Simulation summary

LDA gives ordered NbNiGe0.5Si0.5 (Pmc21) (remark: doubtful: it includes the strain energy of another functional's geometry) a ΔE_f of -0.7 eV/atom.
mBEEF gives Ba3IrO6 (C2/m) (-2.4% biaxial strain in the (010) plane) a magnetic moment of 0.3 Bohr magnetons per atom.
When C6H6BrN (P21/m) is measured, a = 6.189, b = 6.614, c = 7.835 Å (single crystal, 120 K, single-crystal X-ray diffraction, on the paper's own axes). r2SCAN+D3(BJ) predicts that C6H6BrN (P21/m) (external pressure of 6 GPa) has a lattice parameter a of 5.743 Å, a b of 5.694 Å, a cell parameter along the c axis of 7.368 Å, a calculated density of 2.373 g/cc, a nearest-neighbor distance averaged over all atoms of 1.195 Å and a shortest N–X distance (X in the first shell) of 1.303 Å.
optB88-vdW predicts that AgAl2S4 (P-42m) (+0.5% isotropic strain within the (001) plane) has a V/N of 23 Å³ per atom.